formula & space group & system & method & remark & mean electron mass [electron masses] & experiment \\
\hline
LaLuAl2O6 & Pmma & -3.6% biaxial strain in the (010) plane, other dimensions held & PBE+D3(BJ) & - & 0.63 & - \\
In3Ga5N8 & P3m1 & - & DFT (r2SCAN) & - & 0.11 & - \\
BiSbSe₃ & - & isolated sheet, biaxial strain ε_∥ = +2.25% & DFT (PBEsol) & - & 0.10 & - \\
In2GaN3 & I4/mmm & on the lattice of Sc2GaN3 & WC & - & 0.26 & - \\
ScInN2 & Pmm2 & - & DFT (PBE) & - & 0.29 & - \\
Bi₂S₃ & Pnma & uniaxial strain ε = +1% along [010] & DFT (LDA) & - & 0.40 & Bi2S3 (Pnma): electron mass = 0.76 m_e (polycrystal, 3.4e+19 carriers per cm³, 295 K) \\
SnGe₂SiO₈ & Pmmn & - & DFT (r2SCAN) & - & 0.28 & - \\
Pb₂GeS₃ & P3m1 & - & DFT (PBE) & doubtful: the gap is so narrow that the bands may be inverted & 0.15 & - \\
perovskite ScYO₃ & - & +3% (001) biaxial strain & DFT (PBE) & - & 1.31 & - \\
ordered Sn₀.₅Si₀.₅O₂ & C2 & 4 GPa & DFT (r2SCAN) & - & 0.54 & - \\
CaMgNH & I-4m2 & - & PBE+rVV10L & - & 0.42 & - \\
HfZrO4 & P-4m2 & +3% uniaxial strain along [001] & DFT (r2SCAN) & - & 1.01 & - \\